DFT results

[SG4] Sc4ZrNi5 (space group P4/mmm): average DOS within approximately ±0.2 eV of the Fermi level = 0.812 states/eV per atom
[PBEsol+SOC] NdCuGa3 (space group I4mm): average DOS within approximately ±0.2 eV of the Fermi level = 1.198 states/eV per atom, highest spin magnetic moment among all atomic sites = 3.020 μ_B, magnitude of the largest atomic orbital magnetic moment = 2.170 μ_B; vs experiment: ordered moment 2.33 μB (single crystal, for Nd, 0.3 K, single-crystal neutron diffraction)
[DFT (r2SCAN)] Ca2N2Br (space group C2/c) (remark: doubtful: the average over energy may be far from the value at the Fermi level itself, and can even change the other way): average DOS within approximately ±0.2 eV of the Fermi level = 0.352 states/eV per atom
[hybrid DFT (HSE06)] Co4PdCu (space group Cm): average DOS within approximately ±0.2 eV of the Fermi level = 0.276 states/eV per atom, spin polarization P close to the Fermi level = -26.21 %, highest spin magnetic moment among all atomic sites = 2.248 μ_B
[revTPSS] CdTaI4 (space group C2/m) (remark: doubtful: a missing or small moment may come from starting with too little spin, or none): average DOS within approximately ±0.2 eV of the Fermi level = 0.625 states/eV per atom
[MS1] CrPt6Sn (space group P4/mmm): average DOS within approximately ±0.2 eV of the Fermi level = 0.868 states/eV per atom, spin polarization P close to the Fermi level = 49.23 %, highest spin magnetic moment among all atomic sites = 2.835 μ_B
[hybrid DFT (HSE06)] Ti2ZnGa3 (space group Cmmm): average DOS within approximately ±0.2 eV of the Fermi level = 0.307 states/eV per atom, Hill shear modulus = 80.88 GPa, E_VRH = 197.6 GPa, Voigt-Reuss-Hill Poisson ratio ν_VRH = 0.222, polycrystalline longitudinal sound velocity = 5.809 km s⁻¹, transverse elastic wave velocity in the polycrystal = 3.474 km s⁻¹
[optB88-vdW] Lu2SbBi (space group R-3m): average DOS within approximately ±0.2 eV of the Fermi level = 0.146 states/eV per atom
[DFT (r2SCAN)] SnMg2Rh2 (space group P-3m1): average DOS within approximately ±0.2 eV of the Fermi level = 0.421 states/eV per atom, Hill shear modulus = 45.59 GPa, E_VRH = 119.6 GPa, elastic stiffness constant C11 = 189.7 GPa, elastic stiffness constant C12 = 95.69 GPa, elastic stiffness constant C13 = 57.92 GPa
[DFT (LDA)] Cd2RuZr6 (space group P-62m): average DOS within approximately ±0.2 eV of the Fermi level = 1.056 states/eV per atom
[rVV10] NbTiMoSe6 (space group P3m1), on the lattice of NbTiMoS6: average DOS within approximately ±0.2 eV of the Fermi level = 0.427 states/eV per atom
[vdW-DF-cx] PbGe9 (space group I-4m2): average DOS within approximately ±0.2 eV of the Fermi level = 0.068 states/eV per atom